Computed values

Within DFT (r2SCAN), tetragonal W3MoO12 (tungsten molybdenum oxide) [I4mm, No. 107] (under 12 GPa pressure) (remark: doubtful) is found to have a hole effective mass (harmonic mean over directions) of 1.570 m_0.

Mo2N [I41/amd] (+2.4% uniaxial strain along [110]) was studied in MACE-MPA-0 (machine-learned potential), where its V/N equals 12.4 Å³ per atom. In the lab, unstrained Mo2N (I41/amd) shows a volume of 11.76 Å³/atom (diffraction).

Within r2SCAN+rVV10, monoclinic PtTeSe4 [C2/m, No. 12] is found to have a Hill shear modulus of 16.32 GPa, an E_VRH of 42.41 GPa and a Hill-averaged Poisson ratio of 0.300.

rhombohedral Ba3Ga2O6 (barium gallium oxide) [R-3c, No. 167] was studied in DFT (r2SCAN), where its V/N equals 18.0 Å³ per atom.

rhombohedral Na2InBiI6 (sodium indium bismuth iodide) [R3, No. 146] was studied in rSCAN (remark: doubtful), where its effective mass of electrons equals 0.63 m_0.

monoclinic AgSnAs (silver tin arsenide) [C2, No. 5] was studied in hybrid DFT (HSE06), where its theoretical bandgap equals 0.00 eV.

Within PET-OMat-S (machine-learned potential), orthorhombic Ba2Bi2O5 (barium bismuth oxide) [Ima2, No. 46] (-3% isotropic strain within the (001) plane) is found to have a V/N of 19.6 Å³ per atom.

monoclinic W5Se8 (tungsten selenide) [C2/m, No. 12] was studied in PET-MAD-S 1.6 (machine-learned potential), where its heat of formation equals -0.38 eV atom⁻¹.

Ta6PtAl2 [P-62m] was studied in MACE-MPA-0 (machine-learned potential) (remark: without LO-TO splitting), where its maximum zone-center phonon frequency (no LO-TO splitting) equals 301 cm-1.

Within r2SCAN+D3(BJ), triclinic NO2 [P-1, No. 2] (under 3 GPa pressure) (remark: doubtful) is found to have a hole effective mass (harmonic mean over directions) of 1.125 m_0.

Within DFT (PBEsol), rhombohedral RbNbO3 (rubidium niobium oxide) [R3m, No. 160] (same cell size and shape as KNbO3) is found to have a K_0 of 157 GPa.

PuCo3 [R-3m] (+1% biaxial strain in the (0001) plane) was studied in PET-OMat-S (machine-learned potential), where its V/N equals 13.9 Å³ per atom.

triclinic Cr-Ag compound CrAg4 [P-1, No. 2] (same cell size and shape as CrPt4) was studied in DFT (PBEsol), where its electronic density of states near the Fermi level (within about 0.4 eV) equals 0.457 states/eV per atom and its max. atomic spin moment m_s equals 3.471 μB.

Rb2Sn2AsBi [P3m1] was studied in PBEsol+D3(BJ), where its V/N equals 34.2 Å³ per atom.

orthorhombic In2Al2B3N7 [Imm2, No. 44] was studied in DFT (PBEsol), where its min. optical phonon freq. at Γ (imag. as negative) equals 67.08 cm-1, its mean electronic dielectric constant ε_∞ equals 6.128 and its mean long-wavelength refractive index equals 2.475.

Within SevenNet-l3i5 (machine-learned potential), hexagonal Zr-Mn-Ga-Pb compound ZrMn6GaPb5 [P-6m2, No. 187] (remark: not the ground state) is found to have a K_0 of 67 GPa.

orthorhombic CsInTe (cesium indium telluride) [Cmcm, No. 63] was studied in optB88-vdW, where its theoretical bandgap equals 0.00 eV.

Within PET-OMat-S (machine-learned potential), tetragonal Cr-Rh-Cu compound Cr2RhCu [P4/mmm, No. 123] is found to have a heat of formation of 0.15 eV atom⁻¹.

Within HISS, Mn2CrGeS6 [R3] (+3% uniaxial strain along [0001]) is found to have a max. atomic spin moment m_s of 3.944 μB.

Within DFT (r2SCAN), HfNiSi2 [Pmn21] (on the lattice of NiPtSi2) is found to have a mean nearest-neighbor separation of 2.298 angstrom and an average distance from the Hf site to its 10 nearest neighbors of 2.796 angstrom.

Ba2SrCaS4 [P-1] was studied in hybrid DFT (HSE06), where its heat of formation equals -2.25 eV atom⁻¹.

Within rSCAN, zinc-blende HgS (-1.2% uniaxial strain parallel to [111]) is found to have a V/N of 26.1 Å³ per atom. As measured, unstrained HgS (F-43m) has a volume of 25.05 Å³/atom (diffraction).

cubic Xe [Im-3m, No. 229] was studied in r2SCAN+D3(BJ), where its V/N equals 62.9 Å³ per atom.

Within r2SCANh, monoclinic CaCdV2O7 (calcium cadmium vanadium oxide) [C2, No. 5] is found to have a theoretical bandgap of 4.28 eV.

cubic MgCo6GaC2 (magnesium cobalt gallium carbide) [Fm-3m, No. 225] (collinear AFM, moments changing sign from one (111) plane to the next) was studied in DFT (r2SCAN), where its net magnetization equals 0.02 μB per atom.

Within DFT (r2SCAN), SnWO5 [C2] (+3% uniaxial strain along [010]) is found to have a V/N of 12.1 Å³ per atom.

Within PET-MAD-S 1.6 (machine-learned potential), orthorhombic Ni-Ag-Cu-Ga compound Ni3AgCuGa3 [Pmm2, No. 25] (+1.5% isotropic strain within the (100) plane) is found to have a V/N of 13.2 Å³ per atom.

monoclinic NbTaS2Se2 [C2/m, No. 12] was studied in r2SCAN+D3(BJ), where its V/N equals 20.8 Å³ per atom.

Within DFT (LDA), tetragonal Ru-Pt-Pd-Ni compound RuPtPdNi5 [P4/mmm, No. 123] is found to have a heat of formation of 0.06 eV atom⁻¹.

Within SevenNet-l3i5+D3(BJ) (machine-learned potential), rhombohedral C4F6 [R-3m, No. 166] (+1% isotropic strain within the (0001) plane) is found to have a min. optical phonon freq. at Γ (imag. as negative) of -44.68 cm-1.

Within HSE12, BaCo2H6 [P6/mmm] is found to have a theoretical bandgap of 0.00 eV.

Within DFT (r2SCAN), monoclinic PbSnSeTe [P2/m, No. 10] is found to have an average distance from the Sn site to its 6 nearest neighbors of 3.114 angstrom.